Ba2SrWO6 in C2/m, +2.25% biaxial strain in the (010) plane; HSE; computed VBM–CBM gap 4.28 eV
Rb3K2CuAsP in R-3m, R-3m order with 0% unlike pairs; HSE; computed VBM–CBM gap 1.43 eV
C4Cl3CoO4Ge in R3, at 1 GPa; HSE06+D3(BJ); computed VBM–CBM gap 4.61 eV
MoSSe in No. 8; DFT-LDA; computed VBM–CBM gap 0.84 eV; vs experimental value: MoSSe (P3m1): optical gap = 1.68 eV (film, 1 layer, photoluminescence)
Mg2ZnS2Te in No. 156, at the lattice parameters of Mg2SnS2Te; GGA-PBEsol; computed VBM–CBM gap 0.00 eV
SrCd5Bi4 in No. 164, ε_[11-20] = +1%, uniaxial; SOGGA; computed VBM–CBM gap 0.00 eV
CaInCl6 in No. 225; r²SCAN; computed VBM–CBM gap 0.00 eV
Pb2Cu2Cr2TeS5 in Pm; HSE; computed VBM–CBM gap 0.80 eV